{"formula": "CdMgTe3Zn", "sg": "No. 8", "xc": "SevenNet-0 (machine-learned potential)", "volume per atom [Å^3/atom]": 33.3}
{"formula": "RbKCaSnO4", "sg": "P2/m", "xc": "PET-OMat-S (machine-learned potential)", "volume per atom [Å^3/atom]": 16.0}
{"formula": "AgAl4Ir2Ni", "sg": "No. 65", "xc": "vdW-DF2", "volume per atom [Å^3/atom]": 15.0}
{"formula": "CInPd3", "sg": "No. 221", "xc": "WC", "volume per atom [Å^3/atom]": 14.3}
{"formula": "Cd3Mg2S2Te3", "sg": "No. 44", "xc": "DFT-PBEsol", "volume per atom [Å^3/atom]": 29.4}
{"formula": "AlInSi2S6", "sg": "Cm", "xc": "DFT (LDA)", "volume per atom [Å^3/atom]": 20.0}
{"formula": "rhodium monoarsenide", "sg": "No. 194", "xc": "HISS", "volume per atom [Å^3/atom]": 15.7, "lab value": "RhAs (Pnma): volume 15.09 Å³/atom (diffraction)"}
{"formula": "Ti2TaNbGe4As4", "sg": "I4mm", "xc": "HSEsol", "volume per atom [Å^3/atom]": 16.1}
{"formula": "NbPt2", "sg": "No. 71", "case": "+3% uniaxial strain along [010]", "xc": "optB86b-vdW", "volume per atom [Å^3/atom]": 16.1, "lab value": "unstrained NbPt2 (Immm): volume 15.60 Å³/atom (diffraction)"}
{"formula": "AlB3P2Sb2", "sg": "No. 35", "xc": "DFT-PBEsol", "volume per atom [Å^3/atom]": 16.7}
{"formula": "Hf6NiGe2", "sg": "P-62m", "case": "+0.5% uniaxial strain along [0001]", "xc": "DFT-PBEsol", "volume per atom [Å^3/atom]": 18.5}
{"formula": "As2SSc3", "sg": "No. 164", "xc": "revTPSS", "volume per atom [Å^3/atom]": 19.4}